Calculated properties

- CaFePC (P4/nmm): PBEsol magnetic moment 0.19 μB per atom
- orthorhombic CuGeO₃: rev-vdW-DF2 magnetic moment 0.19 μB per atom
- ZrNbMn₂(110) (Fm-3m), 6.5 Å thick film: MS-PBEl magnetic moment 0.84 μB per atom
- ZrMnP (Pnma), (010) surface, 7.2 Å film: r2SCAN magnetic moment 0.92 μB per atom
- WIr₂Co (Ama2): HSE06 magnetic moment 0.41 μB per atom
- Co₃Pd(100) (I4/mmm), 3.6 Å thick film: HISS magnetic moment 1.55 μB per atom
- FeZn2 (Cmcm): r2SCAN+rVV10 magnetic moment 0.85 μB per atom
- RhNi4Cu4 (I4/mmm): WC magnetic moment 0.07 μB per atom
- Rb2TiF5 (Immm): HSE06 magnetic moment 0.12 μB per atom
- HoCsSe₂ (R-3m): r2SCAN magnetic moment 1.00 μB per atom
- V₂Pd₃(110) (I4/mmm), 7.6 Å thick film: r2SCAN+D3(BJ)-ATM (remark: doubtful: the run may have ended in a false, metastable or unconverged electronic or spin state) magnetic moment 0.89 μB per atom
- MgLa₂FeSe₃S₃ (R3): PBEsol+SOC magnetic moment 0.17 μB per atom
- ZrRuCo₄ (F-43m): mBEEF magnetic moment 1.23 μB per atom
- ErIr2Si2 (I4/mmm), (100) surface, 4.0 Å film: PBEsol magnetic moment 0.50 μB per atom
- MnFePdNi (P3m1): r2SCAN magnetic moment 1.90 μB per atom
- MnCo₃Ga₄(110) (P4/mmm), 7.9 Å thick film: HSEsol magnetic moment 1.03 μB per atom
- WFe5Al4 (P4/mmm), (101) surface, 8.5 Å film: PBEsol magnetic moment 0.41 μB per atom
- Mg₂MnCdS₂Te₂ (Cm): PBEsol magnetic moment 0.62 μB per atom
- CaCoPdGe₂ (I-4m2): HSE06 magnetic moment 0.32 μB per atom
- MnCo4Pd (P2/m): PBEsol magnetic moment 1.68 μB per atom
- Nb₂TiVS₅O₃ (Cm): r2SCAN magnetic moment 0.18 μB per atom
- SmAsTe(010) (Pnma), 4.0 Å thick film: PBEsol magnetic moment 2.00 μB per atom
- UAsS (P4/nmm): PBEsol magnetic moment 0.74 μB per atom; vs expt.: saturation moment per atom = 0.39 μB (4.2 K, spontaneous moment from easy-axis magnetisation)
- MgVN₂(10-10) (R-3m), 5.0 Å thick film: mBEEF magnetic moment 0.16 μB per atom
- Co₅CuGa₄ (P4/mmm): r2SCAN+rVV10 magnetic moment 0.30 μB per atom
- Fe₄Pt₅Ni(101) (P4/mmm), 10.6 Å thick film: r2SCAN magnetic moment 1.60 μB per atom
- FePd₃Cu(100) (Cmcm), 5.8 Å thick film: HSE06 (remark: doubtful: the cells may be in different spin or electronic states, so their differences needn't come from the stated change) magnetic moment 0.85 μB per atom
- CrBr₂(001) (P4₂/mnm), 3.7 Å thick film: HSE06 magnetic moment 1.33 μB per atom
- ErZn₂(110) (Imma), 3.7 Å thick film: PBEsol magnetic moment 0.77 μB per atom
- EuIn₄, (110) slab, thickness ~9 Å, Tl replacing the outermost In atoms: PBEsol magnetic moment 1.41 μB per atom
- Ba2SrFe3O9 (P-3m1): r2SCAN+rVV10 magnetic moment 0.80 μB per atom
- VTe2 (R3m), sheet, 1 layer: vdW-DF2 magnetic moment 0.33 μB per atom